With PBEsol, we obtain for Ti3ZnAl2 (space group Cmmm) an average volume per atom of 15 Å³/atom. In experiments on unstrained TiO2 (anatase, I41/amd), the highest zone-centre phonon is 639 cm⁻¹ (powder, Raman). With Buckingham (force field), we obtain for anatase TiO2 (+1.6% uniaxial strain along [001], other dimensions held) (remark: without LO-TO splitting) a highest optical phonon frequency at Γ of 815 cm⁻¹.